Within DFT (r2SCAN), monoclinic Al2Au3Cu [C2/m, No. 12] is found to have a volume of 15.9 Å³ per atom. Within DFT (r2SCAN), cubic FeFr3H6 [Fm-3m, No. 225] is found to have a volume of 19.5 Å³ per atom. Within DFT (r2SCAN), tetragonal Pd2CeSi2 [I4/mmm, No. 139] is found to have a volume of 17.8 Å³ per atom. Within r2SCAN+rVV10, tetragonal In3AgTe4 [P-4m2, No. 115] is found to have a volume of 37.3 Å³ per atom. As measured, BaW16O42(P2O7)2 (C2/m) has a volume of 13.48 Å³/atom (diffraction). Within r2SCAN+U, BaW16O42(P2O7)2 [C2/m] is found to have a volume of 13.7 Å³ per atom. When GdPdSn (Pnma) is measured, the volume is 22.08 Å³/atom (diffraction). Within DFT (r2SCAN), GdPdSn [Pnma] is found to have a volume of 22.5 Å³ per atom. Within r2SCAN+rVV10, orthorhombic TiUCsSe5 [Pmma, No. 51] is found to have a volume of 27.4 Å³ per atom. Fr3Sb2Br9 [P-3m1] was studied in r2SCAN+rVV10, where its volume equals 37.4 Å³ per atom. As measured, NiNdB5O10 (P21/c) has a volume of 9.06 Å³/atom (diffraction). Within r2SCAN+U, monoclinic NiNdB5O10 [P2_1/c, No. 14] is found to have a volume of 9.1 Å³ per atom. orthorhombic TiHfCuS4 [Imma, No. 74] was studied in DFT (r2SCAN), where its volume equals 18.9 Å³ per atom. Within DFT (r2SCAN), CaMnRhAs2 [I-4m2] is found to have a volume of 18.7 Å³ per atom. Within DFT (r2SCAN), hexagonal Y3La [P6_3/mmc, No. 194] is found to have a volume of 35.3 Å³ per atom. trigonal InPbSbBr6 [P-31c, No. 163] was studied in r2SCAN+rVV10, where its volume equals 36.6 Å³ per atom. Within DFT (r2SCAN), tetragonal CeLaO2Te [I4mm, No. 107] is found to have a volume of 22.0 Å³ per atom. orthorhombic MoW5Ta6 [Immm, No. 71] was studied in DFT (r2SCAN), where its volume equals 16.8 Å³ per atom. tetragonal PdNiLaSb2 [P4/nmm, No. 129] was studied in DFT (r2SCAN), where its volume equals 21.4 Å³ per atom. Within r2SCAN+U, trigonal Mo4MnK4O15 [P-3, No. 147] is found to have a volume of 15.9 Å³ per atom. Within r2SCAN+U, orthorhombic Np2RaF11 [Ibam, No. 72] is found to have a volume of 20.6 Å³ per atom. Within DFT (r2SCAN), CrFe3Rh6 [P21/m] is found to have a volume of 13.5 Å³ per atom. orthorhombic NbAgRb2Te4 [Fddd, No. 70] was studied in r2SCAN+rVV10, where its volume equals 37.4 Å³ per atom. Within r2SCAN+rVV10, trigonal CaCdO2H2Cl2 [P3m1, No. 156] is found to have a volume of 15.1 Å³ per atom. monoclinic BaLiKCl4 [P2_1/m, No. 11] was studied in r2SCAN+rVV10, where its volume equals 26.4 Å³ per atom. Experiment gives In2BaP2 (P21/m) a volume of 26.92 Å³/atom (90 K, diffraction). Within r2SCAN+rVV10, rhombohedral In2BaP2 [R-3m, No. 166] is found to have a volume of 27.8 Å³ per atom. Within DFT (r2SCAN), BaMg2AgGe [I4mm] is found to have a volume of 25.6 Å³ per atom. Within r2SCAN+rVV10, Bi2CdSe4 [C2/m] is found to have a volume of 27.4 Å³ per atom. tetragonal GaZn3La [I4mm, No. 107] was studied in DFT (r2SCAN), where its volume equals 19.4 Å³ per atom. GaSiTe [R-3m] was studied in r2SCAN+rVV10, where its volume equals 26.6 Å³ per atom. trigonal Mo2Ba3LiO9 [P-3m1, No. 164] was studied in r2SCAN+U, where its volume equals 13.5 Å³ per atom. monoclinic TaAg2F8 [C2/m, No. 12] was studied in r2SCAN+rVV10, where its volume equals 14.3 Å³ per atom. Within DFT (r2SCAN), SrCa3Mg3 [Cmmm] is found to have a volume of 36.1 Å³ per atom. Within r2SCAN+rVV10, rhombohedral Np3CeTl3S8 [R-3m, No. 166] is found to have a volume of 28.5 Å³ per atom. Within DFT (r2SCAN), monoclinic Al2Ga3Y [C2/c, No. 15] is found to have a volume of 19.1 Å³ per atom.